Formula & Space group & Case & Method & Remark & Result & experimental value \\
\hline
ordered Hg0.5Zn0.5S0.5Se0.5 & R3m, rhombohedral & - & Stillinger-Weber (force field) & - & VRH shear modulus G 25.47 GPa; E_VRH 67.98 GPa; single-crystal elastic constant C11 100.4 GPa; single-crystal elastic constant C12 51.10 GPa; single-crystal elastic constant C13 49.20 GPa; single-crystal elastic constant C33 116.7 GPa & - \\
AgCu11Al4 & P-4m2 & at 6 GPa & DFT-PBE & - & unit-cell parameter a 3.639 Å; unit-cell edge length c 15.05 Å; D_calc 7.620 g/cm^3; average nearest-neighbor distance ⟨dNN⟩ 2.573 Å; shortest Ag–neighbor distance in the first coordination shell 2.573 Å; d_max from Ag to its first coordination shell 2.712 Å & - \\
low cristobalite (silicon(IV) oxide) & - & - & DFT-PBEsol & - & mean atomic volume 12.9 Å³ per atom & volume 14.27 Å³/atom (296 K, diffraction) \\
Cl1 Cs1 I2 Sn1 & Pmmm, orthorhombic & - & HSE06@PBE & - & calculated lowest direct band-gap energy E_dir 2.431 eV & - \\
Hg1 N1 P1 Si1 & P-6m2, hexagonal & - & r2SCAN+rVV10 & doubtful & ⟨vF⟩ 3.637 10⁵ m/s & - \\
HfZrW2Mo2 & Imm2 & - & DFT-PBEsol & - & ΔEf -0.15 eV atom⁻¹ & - \\
Ga5AsSb4 & R3m & +2% biaxial strain in the (10-10) plane, other dimensions held & PET-MAD-S 1.6 (machine-learned potential) & - & elastic strain energy 8.360 meV/atom; ⟨σ∥⟩ (tension positive) 2.313 GPa & - \\
Ag6 In1 Sn1 & P4/mmm, tetragonal & - & MACE-MPA-0 (machine-learned potential) & - & minimum optical phonon frequency ω_min at the Γ point (imaginary modes negative) 50.10 1/cm & - \\
Ga1 In2 O6 Y1 & R3, rhombohedral & +2% [1-100] uniaxial strain & DFT-PBE & - & unit-cell edge length c 14.49 Å; D_calc 6.295 g/cm^3; average nearest-neighbor distance ⟨dNN⟩ 2.081 Å; shortest Ga–neighbor distance in the first coordination shell 1.968 Å; d_max from Ga to its first coordination shell 2.180 Å; strain averaged over the two transverse directions -0.699 % & - \\
fluorite-type cobalt disilicide & - & - & DFT-r2SCAN & - & mean atomic volume 12.5 Å³ per atom & volume 12.87 Å³/atom (diffraction) \\
2H-tungsten(IV) telluride & - & - & HSE06@PBE & - & calculated bandgap energy 1.20 eV & WTe2 (1T', 6-layer polytype): band gap 0.06 eV (quantum spin Hall monolayer on bilayer graphene/6H-SiC, ARPES) \\
SnPbHf2O6 & Amm2 & +2% biaxial strain in the (010) plane & HSE06@PBE & - & calculated bandgap energy 3.33 eV & - \\
zircon-type yttrium(III) phosphate & - & +4.5% shear, axes [100] and [001] & HSE06@PBE & - & calculated bandgap energy 7.96 eV & unstrained YPO4 (I41/amd): optical gap 8.55 eV (powder, 7 K, exciton peak in VUV luminescence excitation spectrum) \\
tetragonal hafnium(IV) oxide & - & +1.5% shear, axes [001] and [100] & PW91 & - & elastic strain energy 0.125 meV/atom; τ 0.235 GPa & - \\
Al1 Ga1 Mg1 O4 & Imma, orthorhombic & - & DFT-PBEsol & - & unit-cell parameter a 5.780 Å; unit-cell parameter b 5.858 Å; unit-cell edge length c 8.255 Å; D_calc 4.396 g/cm^3; average nearest-neighbor distance ⟨dNN⟩ 1.941 Å & - \\
ordered PbZr0.5Ti0.5O3 & Pmm2, orthorhombic & - & DFT-PBE & - & mean atomic volume 14.3 Å³ per atom & - \\
Ga1 Sb1 Se1 Te2 & - & 2D sheet & PBE+D3(BJ) & doubtful & E_vac − E_CBM 4.56 eV & - \\
Co2B & I4/mcm & +3% biaxial strain in the (001) plane & LDA (VWN) & - & calculated bandgap energy 0.00 eV & unstrained Co2B (I4/mcm): band gap 0 eV (a metal, no gap) \\
double perovskite barium iron molybdenum oxide & - & +1.5% [111] uniaxial strain & DFT-PBE & - & density of states within about 0.2 eV of the Fermi energy 0.189 states/eV per atom; spin polarisation near the Fermi level -100 %; largest atomic spin magnetic moment 4.231 μB & Ba2FeMoO6 (Fm-3m): ordered moment 4.1 μB (for Fe, give or take 0.1, at 10 K, by neutron diffraction, on a powder) \\
Ga2 In1 P3 & I-4m2, tetragonal & +2.25% shear, axes [100] and [001] & PBE+D3(BJ) & - & calculated lowest direct band-gap energy E_dir 1.248 eV & - \\
ordered Ga0.8Al0.2N & R-3m, rhombohedral & - & optB88-vdW & - & calculated bandgap energy 0.92 eV & Ga0.8Al0.2N (alloy, wurtzite, P63mc): band gap 3.88 eV (film, 295 K, optical transmission) \\
NaLaTi2O6 (sodium lanthanum titanate) & I-42m, tetragonal & 2 GPa & optB88-vdW & doubtful & directionally averaged hole effective mass (harmonic mean) 2.003 m0 & - \\
NbTaSi4 & F222 & - & PBE+SOC & doubtful: it includes the strain energy of another functional's geometry & ΔEf -0.46 eV atom⁻¹ & - \\
chlorargyrite (silver monochloride) & - & (110) biaxial strain, ε∥ = +3%, ε⊥ = 0 & PBE+D3(BJ) & - & calculated bandgap energy 0.78 eV & unstrained AgCl (Fm-3m): band gap 3.25 eV (indirect) \\